Computed values

With PET-MAD-S 1.6+D3(BJ) (machine-learned potential), we obtain for Cu$_{2}$WS$_{2}$Se$_{2}$ [Fmm2] an arithmetic mean of the Voigt and Reuss shear moduli of 18.67 GPa and a Hill-averaged Young's modulus of 46.34 GPa.
With PBEsol, we obtain for InGaS$_{3}$(11$\bar{2}$0) surface [R3c] (12.7-Å-thick slab) a theoretical band gap of 1.43 eV. In experiments on bulk InGaS3 (P61), the band gap is 2.73 eV (imaging spectroscopic ellipsometry).